Computed values

Crystal, Symmetry, Functional, Remark, Result, experiment
body-centered tetragonal NbO2, "I41/a, no. 88", BLYP, "of the electrons alone, at long wavelengths", optical refractive index 3.48; birefringence 0.205, -
rock-salt TiC, Fm-3m, HSEsol, -, effective isotropic shear modulus μ 214 GPa; isotropic Young's modulus 514 GPa; Poisson's ratio of a randomly oriented polycrystal 0.203; elastic stiffness constant C11 587 GPa; elastic stiffness constant C12 140 GPa; elastic stiffness constant C13 140 GPa, "shear modulus 182 GPa (cubic, polycrystal, 293 K, isotropic average from single-crystal data), Young's modulus 451 GPa (fcc), Poisson's ratio 0.19 (bulk value), C11 500 GPa (cubic, single crystal, 298 K), C12 113 GPa (NaCl structure)"
wurtzite-derived BeN2Si, -, LAK, -, formation energy from the elements -1.30 eV/atom, -
GeK4P4S12, "C2/c, no. 15", r2SCAN, -, unit cell dimension a 12.302 Å; unit-cell edge length b 7.928 Å; c-axis lattice parameter 23.411 Å; angle between the a and c axes 100.43 °, -
B2 MgY, -, PBE0, -, formation energy from the elements -0.12 eV/atom, formation enthalpy -25.2 kJ/mol (powder)
Ba3Gd2P4S16, "Pbcn, no. 60", BLYP, in its own antiferromagnetic order, net magnetization 0.00 μ_B/atom, -
CsCl-type CsI, "Pm-3m, no. 221", BLYP, "of the electrons alone, at long wavelengths", optical refractive index 1.72; birefringence 0.000, refractive index 1.7876 (at 589.3 nm)
SrZrO3, Pnma, HSE06+D3, -, calculated band gap 5.42 eV, -